orthorhombic PdSi$_3$ (No. 36)
functional: r²SCAN
E$_{form}$: -0.20 eV per atom

cubic Pt$_3$V (No. 221)
functional: r²SCAN
E$_{form}$: -0.52 eV per atom
expt.: Pt3V (I4/mmm): formation enthalpy = -110 kJ/mol (direct synthesis calorimetry at 1473 K)

Nb3N (P6322)
functional: r²SCAN
E$_{form}$: -0.73 eV per atom

monoclinic NbSnF$_6$ (No. 14)
functional: r2SCAN+rVV10
E$_{form}$: -3.01 eV per atom